{"formula": "Rh", "sg": "Im-3m", "xc": "TPSS", "calculated band-gap energy [eV]": 0.00, "lab value": "Rh (Fm-3m): band gap = 0 eV (a metal, no gap)"}
{"formula": "Ta2W3TiC6", "sg": "P4mm", "xc": "r2SCAN", "volume per atom [Å3/atom]": 10.6}
{"formula": "InSbP2O8", "sg": "C2/m", "xc": "PBEsol", "median photon energy of the optical transitions [eV]": 8.016}
{"formula": "W2Ru2Cu3Ni", "sg": "Cm", "xc": "HSE06", "remark": "doubtful: it includes the strain energy of another functional's geometry", "formation energy per atom [eV atom⁻¹]": 0.28}
{"formula": "TiTaCu5Pt", "sg": "Pmm2", "xc": "r2SCAN", "calculated band-gap energy [eV]": 0.00}
{"formula": "NbPdSi", "sg": "Pnma", "case": "under biaxial strain of +2.4% in the (010) plane", "xc": "MS-B86bl", "calculated band-gap energy [eV]": 0.00}
{"formula": "VNbO4", "sg": "P-4m2", "xc": "PBEsol+SOC", "magnetic moment [Bohr magnetons per atom]": 0.33}
{"formula": "Ti3WSe3Te5", "sg": "P3m1", "xc": "r2SCAN+rVV10", "formation energy per atom [eV atom⁻¹]": -0.71}